Calculated properties

[ωB97X] LuBiO₄ [P2/c, no. 13]: calculated E_gap = 6.71 eV
[r²SCAN+rVV10] V6Mo3MnCr2 [Cmmm], +1.2% uniaxial strain along [010]: average volume per atom = 13.1 Å³ per atom
[PET-OMAD-S+D3(BJ) (machine-learned potential)] HgSe [Pnma], -0.75% biaxial strain in the (100) plane (remark: doubtful: it relaxed to a cell whose proportions differ from the given one's by over 8%; without LO-TO splitting): highest phonon wavenumber at q = 0 (without LO–TO splitting) = 195 1/cm [experiment: unstrained HgSe (F-43m): highest zone-centre phonon 133 cm⁻¹ (90 K, Raman scattering)]
[PET-MAD-S 1.6 (machine-learned potential)] AgIn₃P₂Te₂ [P-4m2, no. 115]: second-order elastic constant C44 = 23.88 GPa, polycrystalline Poisson's ratio ν (Hill average) = 0.333, longitudinal wave velocity of the polycrystalline aggregate = 3.788 km s⁻¹, aggregate shear-wave velocity V_S = 1.895 km s⁻¹, θ_D from elastic constants = 204.7 K
[r²SCAN+rVV10] Ge₂MnSe₄ [R-3m, no. 166]: net spin moment = 0.51 Bohr magnetons per atom
[PET-OMAD-S (machine-learned potential)] Ba₂AuAs [R-3m, no. 166]: average volume per atom = 36.0 Å³ per atom
[HSE06@PBE] nitrate of potash (KNO₃) [R3m, no. 160]: calculated minimum direct energy gap = 5.165 eV
[RPA@r²SCAN] D022 MoNi3 [I4/mmm] (remark: doubtful: it includes the strain energy of another functional's geometry): E_form = -0.01 eV/atom
[HSE06 hybrid DFT] MnCuGa [P6₃/mmc, no. 194]: average volume per atom = 14.6 Å³ per atom
[r2SCAN meta-GGA] alpha-trigermanium tetranitride, +2.4% biaxial strain in the (11-20) plane: lowest optical-branch frequency at the BZ center (negative for an imaginary mode) = 120.7 1/cm, average ε_∞ = 4.930, directionally averaged long-wavelength refractive index = 2.220 [experiment: unstrained Ge3N4 (Fd-3m): refractive index 2.4 (Brillouin scattering combined with laser ultrasonics)]
[r2SCAN meta-GGA] SiCO₄ [C222₁, no. 20]: directionally averaged hole effective mass (harmonic mean) = 1.935 m_e, G_VRH = 69.99 GPa, VRH Young's modulus = 152.1 GPa, highest zone-center phonon frequency of the computed cell = 1224 1/cm, excess enthalpy over a mechanical mixture of P41212 SiO₂ and P41212 CO₂ = 15.02 meV/atom, polycrystalline Poisson's ratio ν (Hill average) = 0.086
[PET-MAD-S 1.6 (machine-learned potential)] Pb₃CdS₂Se₂ [R3m, no. 160], +2.4% shear strain between [11-20] and [1-100]: ΔE vs. the undeformed cell = 0.709 meV/atom, σ_shear = 0.376 GPa
[PET-OMAD-S (machine-learned potential)] InGaBP₃ [P6₃mc, no. 186], -3% biaxial strain in the (0001) plane, other dimensions held: ΔE vs. the undeformed cell = 20.62 meV/atom, mean in-plane stress σ_∥ (positive = tensile) = -6.264 GPa
[DFT (PBEsol)] MgSi2 [R-3m], on the lattice of MgGe2: phonon-induced electrical resistivity parallel to the basal plane at 300 K = 40.63 μΩ·cm, phonon-limited electrical resistivity ρ_c at 300 K = 20.13 μΩ·cm, λ_ep = 0.597, electron mean free path at 300 K = 6.168 nm
[HSE06 hybrid DFT] La₃As₂Bi [P-3m1, no. 164], on the lattice of Y3As2Bi (remark: without LO-TO splitting): highest phonon wavenumber at q = 0 (without LO–TO splitting) = 216 1/cm
[HSE06 hybrid DFT] Mo₂CuRh [I4/mmm, no. 139]: N(E) within ~0.2 eV of E_F = 0.808 states/eV per atom, Fermi velocity averaged over the Fermi surface = 4.203 10⁵ m/s
[DFT (PBEsol)] RbK₄AuAs₂ [R-3m, no. 166] (remark: without LO-TO splitting): highest phonon wavenumber at q = 0 (without LO–TO splitting) = 196 1/cm
[HSE06 hybrid DFT] Ta₄ZrVN₆ [P-6, no. 174]: E_form = -1.32 eV/atom
[r2SCAN meta-GGA] ZnTaPt2 [Pmm2]: λ_ep = 0.699, electron mean free path at 300 K = 3.819 nm
[HSE06 hybrid DFT] GeSi₂ [I4₁/amd, no. 141]: calculated E_gap = 1.08 eV
[PBEsol+D3(BJ)] Ga₅AsSb₄ [R3m, no. 160]: N(E) within ~0.2 eV of E_F = 0.036 states/eV per atom
[vdW-DF3-opt2] Ta₂HfC₂Si [I4mm, no. 107]: N(E) within ~0.2 eV of E_F = 0.383 states/eV per atom
[EDIP (force field)] wurtzite carborundum, -1.6% uniaxial strain along [1-100]: ΔE vs. the undeformed cell = 3.244 meV/atom, uniaxial tensile stress (negative in compression) = -6.265 GPa
[DFT (PBEsol)] InGa₂P₃ [Cmc2₁, no. 36], +2.4% biaxial strain in the (100) plane, other dimensions held (remark: doubtful): static dielectric constant = 13.7
[HSE06 hybrid DFT] GdLaN₂ [R-3m, no. 166]: maximum atom-resolved spin moment = 7.000 μB
[PET-OMat-S (machine-learned potential)] ScIrGa₂ [Cmcm, no. 63] (remark: without LO-TO splitting): highest phonon wavenumber at q = 0 (without LO–TO splitting) = 222 1/cm
[DFT (PBEsol)] zinc-blende cadmium monosulfide [F-43m, no. 216]: average volume per atom = 24.8 Å³ per atom [experiment: volume 24.81 Å³/atom (diffraction)]
[r2SCAN meta-GGA] W₄Ag [I4/m, no. 87] (remark: doubtful: the average over energy may be far from the value at the Fermi level itself, and can even change the other way): N(E) within ~0.2 eV of E_F = 0.715 states/eV per atom
[GW (G0W0@r²SCAN)] Ag₂GeTe₂S [Cmc2₁, no. 36]: calculated E_gap = 0.63 eV
[HSE06 hybrid DFT] Ti₂CuAg₃ [P-6m2, no. 187], +1.5% biaxial strain in the (11-20) plane: average volume per atom = 16.4 Å³ per atom
[r2SCAN meta-GGA] Mo₂PtRh [I4/mmm, no. 139]: N(E) within ~0.2 eV of E_F = 0.675 states/eV per atom, Fermi velocity averaged over the Fermi surface = 5.199 10⁵ m/s, orientationally averaged unscreened plasma frequency = 6.845 eV, in-plane Drude plasma frequency = 7.202 eV, Drude plasma energy ħω_p along the c axis = 6.068 eV, direction-averaged ρλ = 7.389 10⁻¹⁶ Ω m²
[r2SCAN meta-GGA] Nb₄W₃Al [Pmmm, no. 47]: average volume per atom = 16.8 Å³ per atom